Compound & Space group & System & Theory & Remark & Result & experiment \\
\hline
Rb$_3$BAs$_2$ & #15 & pressurized to 4.5 GPa & DFT-LDA & - & computed energy gap 1.53 eV & - \\
CaCdCu$_4$O$_6$ & #25 & +1.5% (100) biaxial strain & DFT-LDA & - & electronic density of states near the Fermi level (within about 0.4 eV) 0.289 states/eV per atom & - \\
scheelite-type LuVO$_4$ & - & - & r2SCAN meta-GGA & - & mean atomic volume 11.4 Å3/atom & LuVO4 (I41/amd): volume = 12.80 Å³/atom (298 K, diffraction) \\
Sr$_3$Sc$_2$O$_5$Se & #123 & - & GGA-PBEsol & doubtful & directionally averaged hole effective mass (harmonic mean) 0.979 m_0 & - \\
Li$_6$NI$_3$ & #164 & - & PBEsol+D3(BJ) & - & mean atomic volume 18.3 Å3/atom & - \\
BSeCl & Amm2 & +1% uniaxial strain along [010] & rVV10 & - & lowest ω$_{opt}$(Γ) (< 0 if imaginary) 66.78 cm⁻¹ & - \\
RhPd & #123 & - & DFT-LDA & - & mean atomic volume 13.7 Å3/atom & - \\
Ga$_4$AlNSb$_4$ & #160 & - & SevenNet-0 (machine-learned potential) & - & mean atomic volume 26.6 Å3/atom & - \\
ordered Mg$_{0.75}$Hg$_{0.25}$S & #215 & -0.75% strain applied along the [001] axis & HSE06 hybrid DFT & - & computed energy gap 2.86 eV & - \\
TiNb$_2$RuN$_2$ & #44 & - & HSE06 hybrid DFT & - & heat of formation -0.84 eV per atom & - \\
CsTlCaBrI$_3$ & #44 & - & TPSS & - & mean atomic volume 47.0 Å3/atom & - \\
FeIr2Rh & I-4m2 & at 6 GPa & HISS & - & computed energy gap 0.00 eV & - \\